Calculated properties

At the Stillinger-Weber (force field) level, zinc selenide (P6_222, hexagonal) (remark: without LO-TO splitting) shows an ω_max(Γ) of 281 cm⁻¹. Experimentally, ZnSe (zinc blende, F-43m) has a highest zone-centre phonon of 205 cm⁻¹ (powder, 300 K, Raman scattering). At the PET-MAD-S 1.6 (machine-learned potential) level, a two-dimensional structure of ordered Hf0.5Zr0.5Se2 (+1% uniaxial strain along the shortest lattice vector) (remark: without LO-TO splitting) shows an ω_max(Γ) of 242 cm⁻¹. At the GGA-PBE level, Ge3Si3N8 (P-6) (+1.5% biaxial strain in the (0001) plane, other dimensions held) (remark: without LO-TO splitting) shows an ω_max(Γ) of 923 cm⁻¹. According to PW91, a two-dimensional structure of vanadium diselenide (remark: doubtful; without LO-TO splitting) has an ω_max(Γ) of 304 cm⁻¹.